Computed values

formula; symmetry; case; method; remark; result; expt.
GeSi3; No. 148; +1% uniaxial strain along [0001]; Tersoff (force field); -; "ΔE vs. the undeformed cell 0.661 meV/atom; uniaxial stress σ (positive in tension) 1.118 GPa"; -
Sr3CaHg2Ge2; P-4m2; -; MACE-MPA-0 (machine-learned potential); doubtful; enthalpy of mixing ΔH_mix from the Fm-3m end members Sr2HgGe and Ca2HgGe 8.856 meV/atom; -
intermetallic TiNb; No. 65; -; DFT (PBEsol); -; ΔE_f 0.1 eV per atom; -
titanium vanadium silicide (TiV2Si2); No. 127; -; SOGGA11; -; average volume per atom 14 Å³/atom; -
intermetallic Ti2LiAl3; No. 65; -; r2SCAN meta-GGA; -; "mass density 3.212 g/cm3; average nearest-neighbour interatomic distance 2.743 angstrom; lattice parameter a 3.720 angstrom; unit-cell edge length b 12.47 angstrom; lattice parameter c 4.093 angstrom; average Li-site bond length (12 nearest neighbors) 2.831 angstrom"; -
rubidium potassium mercury telluride (RbKHgTe); No. 216; -; r2SCAN+D3(BJ); -; effective mass of electrons 0.38 m0; -
Ru2GeO; No. 160; -; HSE06 hybrid DFT; -; computed band gap 0.0 eV; -
palladium platinum germanide (PdPt7Ge2); No. 8; -; r2SCAN meta-GGA; -; average volume per atom 16 Å³/atom; -
gamma-InSe; -; +2.25% shear strain between [1-100] and [11-20]; HSE06+D3; -; wavenumber of the lowest-lying optical phonon at the Brillouin zone centre (negative if imaginary) 39.65 1/cm; -
beta-GaSe; -; at 2 GPa; HSE06+D3(BJ); -; computed band gap 1.7 eV; GaSe (P63/mmc) at ambient pressure: band gap = 2.0 eV
strontium tin selenide (SrSn2Se3); No. 164; on the lattice of CaSn2Se3; TASK; -; computed band gap 0.9 eV; -
intermetallic Rh7In; No. 225; -; r2SCAN+rVV10; -; ΔE_f -0.1 eV per atom; -